| formula | space group | method | B$_0$ [GPa] | experiment |
|---|---|---|---|---|
| BN | Fm$\bar{3}$m | vdW-DF-cx | 378 | BN (zinc blende, F-43m): bulk modulus 400 GPa (Brillouin scattering) |
| W | - | AM05 | 337 | bulk modulus 310.6 GPa (bcc, 298 K) |
| Hf3N4 | Fd-3m | SevenNet-l3i5+D3(BJ) (machine-learned potential) | 194 | Hf3N4 (phase not stated): bulk modulus 227 GPa |
| RuCuAl2 | P4/mmm | PET-OMat-S (machine-learned potential) | 154 | - |
| Ge$_2$TaZr | P4/mmm | MACE-MPA-0 (machine-learned potential) | 134 | - |
| Al$_2$BiO$_6$Sc | P4/mmm | MACE-MPA-0 (machine-learned potential) | 194 | - |
| CoGaMn$_2$N | P4/mmm | PET-OMat-S (machine-learned potential) | 178 | - |
| Sn4C3Ge | P-4m2 | PET-OMat-S (machine-learned potential) | 85 | - |